Calculated properties

According to LAK, HfS (P63/mmc) has an energy of formation of -1.42 eV/atom. At the PBEsol level, CoPd (P3m1) shows a net moment of 1.02 μB/atom. In experiments on CoPd (alloy, Fm-3m), the saturation moment per atom is 1.165 μB (magnetic induction). According to LDA, 15R-SiC (R3m) (+0.8% uniaxial strain along [1-100]) has a calculated band gap of 1.85 eV. Measurements on unstrained SiC (15R, R3m) find a band gap of 3.02 eV (0 K). At the HSEsol level, Au (Fm-3m) (-0.75% biaxial strain in the (111) plane) shows a calculated band gap of 0.00 eV. As measured, unstrained Au (Fm-3m) has a band gap of 0 eV (a metal, no gap). According to PBEsol, TaFe (Pm-3m) (spins up-up-down-down) has a density of states within about 0.4 eV of the Fermi level of 1.035 states/eV per atom and a largest spin moment on one atom of 1.011 μB. At the PBEsol level, Na2LiSbS4 (I-4) (I-4 order with 33% unlike pairs) shows an energy of formation of -0.55 eV/atom. According to SOGGA, Ga5Al2P3Sb4 (R3m, rhombohedral) has a calculated band gap of 0.00 eV. At the PBEsol level, PdPt7Sn (Imm2, orthorhombic) shows a density of states within about 0.2 eV of the Fermi level of 1.026 states/eV per atom. According to vdW-DF3-opt1, hexagonal W2N3 (1.5 GPa) has a density of states within about 0.2 eV of the Fermi level of 0.399 states/eV per atom. At the r²SCAN level, Ti3Ge (Pm-3n) shows a density of 5.618 g/cm³, a mean distance to the nearest neighbour of 2.593 Å, a lattice constant a of 5.037 Å and a mean distance from the Ti site to its 14 nearest neighbours of 2.927 Å. According to PET-OMat-S (machine-learned potential), BaTiP2 (R-3m, rhombohedral) has an energy of formation of -0.90 eV/atom. At the r2SCAN+rVV10+SOC level, C4H20Cl6Ir2O6 (P-1) (remark: doubtful) shows a mean electron mass of 4.02 m_e. At the MACE-MPA-0 (machine-learned potential) level, LuAgSi (P-62m, hexagonal) (+3.38% shear, axes [1-100] and [11-20]) shows an energy relative to the unstrained cell of 3.840 meV/atom and a shear stress of 1.903 GPa. According to r²SCAN, Ba2SrAlO (P4/mmm) (on the lattice of Ba2SrInO) has a bulk modulus of 34 GPa. At the PBEsol level, Ga6AlAs6Sb (R3m, rhombohedral) ((11-20) biaxial strain, ε = +1.5%) shows a volume of 24.0 Å³/atom. According to PBEsol, Sc5Bi4S (I4/mmm, tetragonal) (fixed Sc5Sb4S cell) has a density of states within about 0.2 eV of the Fermi level of 0.312 states/eV per atom, a shear modulus (Hill average) of 40.61 GPa, a Young's modulus (Hill average) of 105.3 GPa, an elastic constant C11 of 129.5 GPa, an elastic constant C12 of 87.67 GPa and an elastic constant C13 of 34.20 GPa. At the r²SCAN level, Mg4LaIn3 (P4/mmm, tetragonal) shows an elastic constant C33 of 78.77 GPa, an elastic constant C44 of 30.34 GPa, a Poisson's ratio (Hill average) of 0.254, a longitudinal speed of sound in a polycrystal of 4.273 km/s, a transverse speed of sound in a polycrystal of 2.454 km/s and an elastic Debye temperature of 272.8 K. According to HSE06, Mg7CuO8 (P4/mmm, tetragonal) has an energy of formation of -2.51 eV/atom. According to HSE06+D3(BJ), Hf3ZrS5Te3 (P3m1, trigonal) ((0001) biaxial strain, ε = +1.6%) has a calculated smallest direct gap of 0.739 eV. At the r2SCAN+D3(BJ) level, C16H10HgN4S4 (C2, monoclinic) (remark: doubtful) shows a hole mass (harmonic mean over directions) of 8.625 m_e. According to r2SCAN+rVV10, BaIn2SnO6 (R-3, rhombohedral) (remark: doubtful) has a hole mass (harmonic mean over directions) of 2.544 m_e. At the MS2 level, palmierite-type Ba3Nb2O8 (remark: doubtful) shows a hole mass (harmonic mean over directions) of 3.304 m_e. According to HSE06, LaInS2 (R-3m, rhombohedral) (1.5 GPa) has a calculated smallest direct gap of 2.535 eV and a hole mass (harmonic mean over directions) of 0.329 m_e. At the rev-vdW-DF2 level, H6SeSBr2 (R3m, rhombohedral) ((0001) biaxial strain, ε = -0.5%) (remark: doubtful) shows a mean electron mass of 0.32 m_e.